Computed values

SevenNet-0 (machine-learned potential) gives Cd3SnSTe3 (P3m1, No. 156) (+1.6% biaxial strain in the (11-20) plane) a cell volume per atom of 35.7 Å^3/atom.
DFT (PBEsol) predicts that PtZnF6 (R-3, No. 148) has a ρ_calc of 6.230 g/cc, an avg. NN distance rNN of 1.955 Å, an a of 5.022 Å, a unit-cell edge length c of 13.71 Å and a ⟨dNN⟩ (Zn site, 6-fold coordination) of 2.021 Å. As measured, it has a density of 6.31 g/cm³ (LiSbF6 type, powder) and a = 4.98, c = 13.83 Å (LiSbF6 type, powder).
MS0 gives Tl2K3Br5 (I4/mmm, No. 139) a conduction-band effective mass of 0.41 m_0.
SevenNet-0 (machine-learned potential) gives PbTiSr2O6 (R-3, No. 148) a frequency of the lowest Γ-point optical mode (negative values denote imaginary frequencies) of -31.76 cm⁻¹.
revTPSS gives Ti2Ag3 (P4/nmm) (remark: doubtful: it includes the strain energy of another functional's geometry) an E − E(I4/mmm) of -82.00 meV per atom.
rSCAN predicts that α-SnO (P4/nmm, No. 129) (-2.4% uniaxial strain along [110]) has an electronic density of states near the Fermi level (within about 0.2 eV) of 0.039 states/eV per atom.
DSH gives C12H16CdN2O8 (C2/m, No. 12) (at 6 GPa) a computed min. direct gap of 5.794 eV.
r2SCAN+D3(BJ) predicts that Al2MgP2 (P6_3/mmc, No. 194) has a cell volume per atom of 19.1 Å^3/atom.
DFT (PBEsol) gives Rb (I4/mmm) a bulk modulus B of 3 GPa. Measurements on Rb (Im-3m) find a bulk modulus of 2.61 GPa (isothermal, diamond anvil cell XRD).
r2SCAN+D3(BJ) predicts that Ti3S3Se2Te (P3m1, No. 156) has a ρ_calc of 4.562 g/cc, an avg. NN distance rNN of 2.496 Å, an a of 3.498 Å, a unit-cell edge length c of 18.04 Å and a ⟨dNN⟩ (Ti site, 6-fold coordination) of 2.520 Å.
hybrid DFT (HSE06) predicts that Ni6TiGe (P4/mmm, No. 123) has a frequency of the lowest Γ-point optical mode (negative values denote imaginary frequencies) of 143.2 cm⁻¹.
MS1 gives palmierite-type Nb2Ba3O8 (at 4.5 GPa) a cell volume per atom of 16.6 Å^3/atom. When Nb2Ba3O8 (R-3m) at ambient pressure is measured, the volume is 17.29 Å³/atom (diffraction).